Computed values

B2CoFe (P21/m, no. 11); PBEsol; volume per atom 7.6 Å3/atom
BiSbSeTe2 (R3m, no. 160); r2SCAN+D3(BJ); harmonic mean of the directional hole effective masses 0.142 mₑ
TaW7 (P-4m2, no. 115); PBEsol (remark: doubtful); N(E) within ~0.2 eV of E_F 0.440 states/eV per atom
Al6CoCu4Rh (P2/m, no. 10); PBEsol; E_form -0.29 eV atom⁻¹
GaInBN3 (P3m1); mBJ; harmonic mean of the directional hole effective masses 0.577 mₑ
α-quartz silicon(IV) oxide; PBEsol; calculated E_g^dir 5.939 eV [observed: SiO2 (P42/mnm): optical gap 8.75 eV (single crystal, 290 K, optical absorption threshold)]
thenardite-type disilver sulfate, -1% isotropic strain within the (100) plane; mBJ; m_e* 0.56 mₑ
CaCuHfO4 (I4mm); PBE; volume per atom 11.8 Å3/atom
F4LaRb (R-3m, no. 166), -0.8% isotropic strain within the (0001) plane; optB88-vdW; strain-induced change in total energy 0.896 meV/atom; direction-averaged in-plane stress σ_ip (positive for tension) -0.921 GPa
ordered Cd0.25Zn0.75S0.75Se0.25 (R3m, no. 160), uniaxial [0001] strain of -1.5%, laterally clamped; PBEsol; static dielectric constant 9.5
HgMg2S2Se (Cm, no. 8); MACE-MPA-0 (machine-learned potential); shear modulus (VRH average) 16.73 GPa; aggregate Young's modulus Y (VRH) 45.13 GPa; Poisson's ratio (Voigt–Reuss–Hill average) 0.348; longitudinal acoustic velocity (polycrystalline average) 4.133 km/s; transverse sound velocity v_t of the polycrystalline aggregate 1.993 km/s; elastic Debye temperature θ_D 225.8 K
AgAu2In (F-43m, no. 216); PBEsol; frequency of the lowest Γ-point optical mode (negative values denote imaginary frequencies) 92.26 cm-1
Al2NP (R3m, no. 160), +1% [1-100] uniaxial strain; PBEsol (remark: without LO-TO splitting); highest optical phonon frequency at Γ 639 cm-1
HfMoTe4, freestanding sheet, -0.8% equibiaxial in-plane strain; r2SCAN; strain-induced change in total energy 1.571 meV/atom; mean in-plane 2D stress (positive = tensile) -0.722 N/m
ordered BiGaSe0.5TeS1.5, freestanding sheet; PBE0@PBE (remark: doubtful); ionisation energy 6.08 eV
Ga3AlP3As (Cm), +3% biaxial strain in the (010) plane, other dimensions held; PBE; calculated energy band gap 0.78 eV